Simulation summary

According to HSE06 hybrid DFT, NaAs in No. 19 has a calculated lowest direct bandgap of 1.20 eV.
At the HSE06 hybrid DFT level, LiGeI3 in No. 161 shows a calculated lowest direct bandgap of 2.04 eV.
At the HSE06 hybrid DFT level, BiBa2TlS4 in No. 12 shows a calculated lowest direct bandgap of 1.98 eV.
At the HSE06 hybrid DFT level, wurtzstannite CZGS shows a calculated lowest direct bandgap of 1.82 eV. Experiment gives it a smallest direct gap of 2.38 eV (300 K, electrolyte electroreflectance).